Simulation summary

formula & symmetry & system & functional & calculated smallest direct gap [eV] & observed \\
\hline
SnSSe & P3m1 & on the lattice of GeSSe & DFT-HSE06 & 2.019 & - \\
MgSc2Se4 & - & sheet & DFT-HSE06 & 2.727 & - \\
Pb$_{3}$ZrTi$_{2}$O$_{9}$ & Cmm2 & - & PBE+U & 2.829 & - \\
CdPTe$_{3}$ & C2/m & -1.5% uniaxial strain along [100] & DFT (LDA) & 0.382 & - \\
GaFeO$_{3}$ & R-3 & - & WC & 0.854 & GaFeO3 (rhombohedral, R3c): band gap 2.26 eV (film, nanostructure, UV-vis absorption) \\
BeTe3 & P-421m & - & vdW-DF2 & 0.738 & - \\
TiSiC$_{2}$ & P3m1 & - & rev-vdW-DF2 & 1.370 & - \\
ordered Ge$_{0.375}$Si$_{0.625}$ & P3m1 & - & revPBE & 0.341 & - \\
AlTaO4 & Cmc21 & at 10 GPa & LDA+U & 2.914 & - \\
barium dioxide & Pnma & at 1.5 GPa & DFT-r2SCAN & 4.119 & - \\
hexagonal lanthanum trichloride & P6$_{3}$/m & - & revPBE & 3.879 & band gap 7.0 eV \\
CaGa$_{4}$O$_{7}$ & C2/c & +2% biaxial strain in the (001) plane, other dimensions held & DFT-PBE & 2.302 & - \\
MgCdZnO$_{3}$ & Imm2 & +3% uniaxial strain along [100], other dimensions held & WC & 0.691 & - \\
1T-HfS2 & P-3m1 & -3% biaxial strain in the (0001) plane, other dimensions held & GW (G0W0@PBE) & 2.437 & - \\
ordered Mg$_{0.5}$Zn$_{0.5}$O & P-6m2 & -0.5% biaxial strain in the (10-10) plane & DFT-PBEsol & 1.917 & Mg0.5Zn0.5O (alloy, P63mc): band gap 4.5 eV (film) \\
lithium bromide & Fm-3m & on the lattice of LiCl & GW (G0W0@PBE) & 8.298 & unstrained LiBr (NaCl structure, Fm-3m): band gap 7.95 eV \\